Calculated properties

## NaBiSn₂O₆ (No. 146)
SevenNet-0 (machine-learned potential) results
remark: without LO-TO splitting
highest optical phonon frequency at Γ: 684 1/cm

## Pd₅PtGe₃ (No. 38)
GGA-PBEsol results
incompressibility: 186 GPa

## Sr2SiF8 (C2/m), +1% uniaxial strain along [001]
r²SCAN results
lowest zone-center optical phonon frequency (negative if imaginary): 76.81 1/cm

## ordered Ba₁.₅Ca₀.₅Mg (No. 123)
vdW-DF3-opt1 results
density of states within about 0.2 eV of the Fermi energy: 1.126 states/eV per atom

## MgPbZnSe3 (P3m1)
r²SCAN results
atomic volume: 28.6 Å³/atom

## LaZn2Al2 (I4/mmm)
r2SCAN+rVV10 results
atomic volume: 19.6 Å³/atom
lab value: volume 20.29 Å³/atom (diffraction)

## CrN (No. 139)
SCAN+rVV10 results
atomic volume: 8.9 Å³/atom
lab value: CrN (Fm-3m): volume 8.92 Å³/atom (diffraction)

## Rh2IrCu3 (Amm2)
GGA-PBEsol results
density of states within about 0.4 eV of the Fermi energy: 1.109 states/eV per atom
ω_max(Γ) of the simulation cell: 261.5 1/cm

## BeZnTe₂ (No. 26)
GGA-PBEsol results
harmonic mean of the directional hole effective masses: 0.322 m_e
G_Hill: 30.69 GPa
aggregate Young's modulus Y (VRH): 77.60 GPa
isotropic Poisson ratio (VRH): 0.264
polycrystalline P-wave velocity: 4.168 km/s

## InSbGeTe₄ (No. 160), -1% isotropic strain within the (0001) plane
rVV10 results
remark: without LO-TO splitting
highest optical phonon frequency at Γ: 160 1/cm

## Mg₂Hg₂ZnS₅ (No. 160), -1.5% isotropic strain within the (112̄0) plane
GGA-PBEsol results
calculated VBM–CBM gap: 0.50 eV

## YbMg₂Sb₂ (No. 164)
LDA (VWN) results
density of states within about 0.2 eV of the Fermi energy: 1.948 states/eV per atom